B2 CoAl (space group Pm-3m) by LDA → electronic DOS in a window of about ±0.2 eV centered on the Fermi energy 0.452 states/eV per atom, mean magnitude of the group velocity on the Fermi surface 3.155 10⁵ m/s
LiRhAl2 (space group Fm-3m, #225) by SCAN → electronic DOS in a window of about ±0.2 eV centered on the Fermi energy 0.346 states/eV per atom, mean magnitude of the group velocity on the Fermi surface 8.698 10⁵ m/s
CaIn2C2 (space group P2/m) by r²SCAN+rVV10 → electronic DOS in a window of about ±0.2 eV centered on the Fermi energy 0.257 states/eV per atom
Co2PtPdSi2 (space group P-4m2, #115) by GGA-PBE → electronic DOS in a window of about ±0.2 eV centered on the Fermi energy 0.511 states/eV per atom
GeSb2Te4 (space group R-3m, #166), -0.5% (0001) biaxial strain by WC (remark: doubtful) → electronic DOS in a window of about ±0.2 eV centered on the Fermi energy 0.330 states/eV per atom
rock-salt TaC by GGA-PBE → electronic DOS in a window of about ±0.2 eV centered on the Fermi energy 0.312 states/eV per atom, mean magnitude of the group velocity on the Fermi surface 9.693 10⁵ m/s, G_VRH 227.2 GPa, E_VRH 554.1 GPa, elastic stiffness c11 733.4 GPa, elastic stiffness c12 127.3 GPa; vs experiment: shear modulus 216 GPa (room-temperature experiment of Brown et al. 1966), Young's modulus 560 GPa, C11 595 GPa (B1, single crystal, ultrasonics), C12 150 GPa (B1, single crystal, neutron data)
rock-salt NbC (space group Fm-3m, #225), +1.6% (001) biaxial strain by optB88-vdW → electronic DOS in a window of about ±0.2 eV centered on the Fermi energy 0.396 states/eV per atom, mean magnitude of the group velocity on the Fermi surface 7.628 10⁵ m/s, strain energy 12.31 meV atom⁻¹, ⟨σ_∥⟩ (tension positive) 10.48 GPa
Ti4AlSi3 (space group Pm, #6), ε_biax = -2.4% in the (010) plane, all other strains zero by LAK → electronic DOS in a window of about ±0.2 eV centered on the Fermi energy 0.479 states/eV per atom
CuSn3O4 (space group P4mm, #99), +1% (001) biaxial strain by rev-vdW-DF2 → electronic DOS in a window of about ±0.2 eV centered on the Fermi energy 0.225 states/eV per atom, strain energy 1.809 meV atom⁻¹, ⟨σ_∥⟩ (tension positive) 1.829 GPa
NiCuSn (space group P3m1, #156) by WC → electronic DOS in a window of about ±0.2 eV centered on the Fermi energy 0.559 states/eV per atom
LaRu3Si2 (space group P6/mmm, #191), +3% (0001) biaxial strain by r²SCAN → electronic DOS in a window of about ±0.2 eV centered on the Fermi energy 0.636 states/eV per atom
VNb3N4 (space group R-3m), at 5 GPa by GGA-PBE → electronic DOS in a window of about ±0.2 eV centered on the Fermi energy 0.571 states/eV per atom
TiPtS2Se2 (space group P-3m1, #164) by r²SCAN+rVV10 (remark: doubtful) → electronic DOS in a window of about ±0.2 eV centered on the Fermi energy 0.261 states/eV per atom
Cd3Zn3P4 (space group P-42m) by GGA-PBEsol (remark: doubtful) → electronic DOS in a window of about ±0.2 eV centered on the Fermi energy 0.126 states/eV per atom
Ta2W3N5 (space group P-6m2, #187) by GGA-PBE → electronic DOS in a window of about ±0.2 eV centered on the Fermi energy 0.354 states/eV per atom
CaCu5-type SrCu5, ε_biax = +4.5% in the (0001) plane, all other strains zero by GGA-PBEsol → electronic DOS in a window of about ±0.2 eV centered on the Fermi energy 0.430 states/eV per atom
RhAuPb4 (space group I422, #97) by LDA → electronic DOS in a window of about ±0.2 eV centered on the Fermi energy 0.544 states/eV per atom
FeCo3 (space group Pmm2), -1% biaxial strain in the (010) plane by GGA-PBE → electronic DOS in a window of about ±0.2 eV centered on the Fermi energy 1.088 states/eV per atom, mean magnitude of the group velocity on the Fermi surface 2.252 10⁵ m/s, DOS spin polarization near E_F -71.56 %, maximum spin magnetic moment on a single atom 2.518 μ_B, strain energy 2.990 meV atom⁻¹, ⟨σ_∥⟩ (tension positive) -4.525 GPa
ScTaFe2 (space group Fm-3m, #225), fixed TiTaFe2 cell by r²SCAN (remark: doubtful) → electronic DOS in a window of about ±0.2 eV centered on the Fermi energy 0.165 states/eV per atom
rock-salt VN (space group Fm-3m) by GGA-PBEsol → electronic DOS in a window of about ±0.2 eV centered on the Fermi energy 0.824 states/eV per atom, mean magnitude of the group velocity on the Fermi surface 4.512 10⁵ m/s
ordered Sn0.25Si0.25Ge0.5 (space group R3m, #160), -3% (0001) biaxial strain by GGA-PBEsol → electronic DOS in a window of about ±0.2 eV centered on the Fermi energy 0.122 states/eV per atom, strain energy 21.45 meV atom⁻¹, ⟨σ_∥⟩ (tension positive) -4.471 GPa
RuCoAl2 (space group P4/mmm), at 6 GPa by PW91 → electronic DOS in a window of about ±0.2 eV centered on the Fermi energy 0.505 states/eV per atom, mean magnitude of the group velocity on the Fermi surface 4.245 10⁵ m/s
CaZrMn2Co2 (space group Imm2), +2% biaxial strain in the (001) plane, other dimensions held by GGA-PBEsol → electronic DOS in a window of about ±0.2 eV centered on the Fermi energy 1.031 states/eV per atom, DOS spin polarization near E_F -8.87 %, maximum spin magnetic moment on a single atom 2.261 μ_B, strain energy 8.112 meV atom⁻¹, ⟨σ_∥⟩ (tension positive) 4.340 GPa
AgPd2AuSn2 (space group P3m1, #156) by LDA → electronic DOS in a window of about ±0.2 eV centered on the Fermi energy 0.333 states/eV per atom
Ta (space group Im-3m, #229) by GGA-PBEsol → electronic DOS in a window of about ±0.2 eV centered on the Fermi energy 1.312 states/eV per atom, mean magnitude of the group velocity on the Fermi surface 6.101 10⁵ m/s
GeSe2, sheet, on the lattice of TiSe2 by GGA-PBE (remark: doubtful) → electronic DOS in a window of about ±0.2 eV centered on the Fermi energy 0.341 states/eV per atom
Ni3Cu3Sn2 (space group Pm, #6), at 6 GPa by LDA (VWN) → electronic DOS in a window of about ±0.2 eV centered on the Fermi energy 0.493 states/eV per atom
EuZn3 (space group Fm-3m, #225) by GGA-PBEsol (remark: doubtful) → electronic DOS in a window of about ±0.2 eV centered on the Fermi energy 0.788 states/eV per atom, DOS spin polarization near E_F 63.58 %
SiTi (space group I-4m2, #119) by PBEsol+SOC → electronic DOS in a window of about ±0.2 eV centered on the Fermi energy 0.422 states/eV per atom, mean magnitude of the group velocity on the Fermi surface 3.864 10⁵ m/s
Ba2SbI (space group P4/mmm, #123) by r²SCAN → electronic DOS in a window of about ±0.2 eV centered on the Fermi energy 0.119 states/eV per atom
Hf3Mo3Sn2 (space group R32) by MS2 → electronic DOS in a window of about ±0.2 eV centered on the Fermi energy 0.956 states/eV per atom
TaMoSe4 (space group P-6m2, #187), -0.75% (0001) biaxial strain by LDA+SOC → electronic DOS in a window of about ±0.2 eV centered on the Fermi energy 0.408 states/eV per atom